tetragonal TiMoNi intermetallic (I4mm) was studied in vdW-DF3-opt2, where its calculated energy gap equals 0.00 eV.

tetragonal Cu2InAlTe4 (copper indium aluminum telluride) (I-4) was studied in HSE12, where its hole effective mass mh* harmonically averaged over directions equals 0.255 m_e, its G_VRH equals 23.72 GPa, its E_Hill equals 61.40 GPa, its C11 equals 69.93 GPa, its C12 equals 38.75 GPa and its C13 equals 39.84 GPa.

Within GGA-PBEsol, cubic ZrV4W intermetallic (F-43m) (at p = 9 GPa) is found to have a mean atomic volume of 14.2 Å³ per atom.

orthorhombic BeZnSe2 (beryllium zinc selenide) (Pmn21) was studied in r²SCAN, where its lattice parameter a equals 3.817 Å, its b-axis lattice constant equals 7.676 Å, its c-axis lattice parameter equals 5.411 Å, its density equals 4.867 g/cc, its mean nearest-neighbour distance equals 2.281 Å and its average nearest-neighbor distance around Zn (CN = 4) equals 2.433 Å.

monoclinic Y3Sc2GaN6 (yttrium scandium gallium nitride) (C2/m) was studied in MACE-MPA-0 (machine-learned potential), where its bulk modulus B0 equals 171 GPa.

Within WC, cubic NaLaAuAs (sodium lanthanum gold arsenide) (F-43m) is found to have a hole effective mass mh* harmonically averaged over directions of 0.631 m_e.

zinc blende gallium(III) nitride (uniaxial [111] strain of -1.5%) was studied in DD-PBE0, where its calculated energy gap equals 3.01 eV. In the lab, unstrained GaN (β, F-43m) shows a band gap of 3.23 eV (300 K, direct).

orthorhombic LaGeN2F (Cmcm) (uniaxial [100] strain of -2.4%) was studied in r²SCAN, where its calculated min. direct gap equals 1.927 eV.

rhombohedral antimony(III) telluride (R-3m) (+1.2% [11-20]/[0001] shear strain) was studied in LDA (remark: without LO-TO splitting), where its top zone-centre optical mode equals 168 cm-1. Experimentally, unstrained Sb2Te3 (R-3m) has a highest zone-centre phonon of 166.4 cm⁻¹ (Raman).

Within r²SCAN, tetragonal Rb2PdF5 (rubidium palladium fluoride) (P4/mmm) (-1.2% (100) biaxial strain) is found to have a calculated energy gap of 0.00 eV.

trigonal InAl5P4Sb2 (P3m1) was studied in r²SCAN, where its calculated energy gap equals 0.00 eV.

Within LDA, trigonal Ga6N2PAs3 (P3m1) is found to have a calculated energy gap of 0.00 eV.

orthorhombic Y2Mn3FeAl4C2 (Fmmm) was studied in GGA-PBEsol, where its mean atomic volume equals 13.7 Å³ per atom.

Within WC, trigonal Cd5HgS2Te4 (P3m1) is found to have a calculated energy gap of 0.00 eV.

Within TM, trigonal Ba3Al2 intermetallic (P-3m1) is found to have a mean atomic volume of 39.8 Å³ per atom.

cubic Rh2CuGa intermetallic (Fm-3m) was studied in r²SCAN+rVV10, where its mean atomic volume equals 12.9 Å³ per atom.

Li3AgCl4 (R3m) (+2% biaxial strain in the (0001) plane, other dimensions held) was studied in HSE, where its calculated energy gap equals 4.20 eV.

SrCoSi (P4/nmm) was studied in MACE-MPA-0 (machine-learned potential), where its formation enthalpy equals -0.46 eV atom⁻¹.

rhombohedral Ga3Al2P4Sb (R3m) was studied in HSE, where its me* equals 0.35 m_e.

Within HSE, orthorhombic K2Li4BiSb (potassium lithium bismuth antimonide) (Pmm2) (uniaxial [001] strain of -0.75%) is found to have a frequency of the lowest Γ-point optical mode (negative values denote imaginary frequencies) of 64.07 cm-1.

Within GGA-PBEsol, CaHgSe2 (R-3m) is found to have a mean atomic volume of 24.4 Å³ per atom.

TaRu5 (Cmmm) was studied in HSE, where its calculated energy gap equals 0.00 eV.

Within r²SCAN, triclinic Sc3CuO6 (scandium copper oxide) (P-1) (+1.5% (010) biaxial strain) is found to have a frequency of the lowest Γ-point optical mode (negative values denote imaginary frequencies) of 157.1 cm-1.

hexagonal Al5C3N (P63mc) (uniaxial [11-20] strain of -0.5%) was studied in r²SCAN, where its frequency of the lowest Γ-point optical mode (negative values denote imaginary frequencies) equals 84.50 cm-1, its mean electronic dielectric constant ε∞ equals 6.467 and its directionally averaged long-wavelength refractive index equals 2.543.